Computed values

rocksalt titanium monocarbide (Fm3̄m, no. 225) | r²SCAN+rVV10 | bulk modulus: 268 GPa; vs observed: bulk modulus = 241 GPa (single crystal, 298 K)
AlRuO₃ (Pm3̄m, no. 221) | MACE-MPA-0 (machine-learned potential) (remark: not the ground state) | bulk modulus: 185 GPa
TiNbCN (P4/mmm, no. 123) | MACE-MPA-0 (machine-learned potential) | bulk modulus: 303 GPa
Rb3K3Au2O2 (P-4m2) | SevenNet-l3i5 (machine-learned potential) | bulk modulus: 18 GPa
WVC₂ (Pmm2, no. 25) | PET-MAD-S 1.6 (machine-learned potential) | bulk modulus: 276 GPa
GeSe (germanium monoselenide) (Fm3̄m, no. 225), at the lattice parameters of SnSe | GGA-PBEsol | bulk modulus: 26 GPa; vs observed: unstrained GeSe (Pnma): bulk modulus = 37.9 GPa
LuScO₃ (lutetium scandate) (R3m, no. 160) | MACE-MPA-0 (machine-learned potential) | bulk modulus: 153 GPa
HfZrSn₂O₈ (P2, no. 3) | MACE-MPA-0 (machine-learned potential) | bulk modulus: 154 GPa
Ba₂HfO₄ (I4/mmm, no. 139) | GGA-PBE | bulk modulus: 109 GPa
Ge₃Hf₃N₈ (P6̄, no. 174) | PET-OMat-S (machine-learned potential) | bulk modulus: 140 GPa
Al₂PdAu (Fm3̄m, no. 225), at the lattice parameters of Li₂PdAu | DFT-LDA | bulk modulus: 297 GPa
HfZr₅O₆ (P6̄, no. 174) | PET-OMat-S (machine-learned potential) | bulk modulus: 154 GPa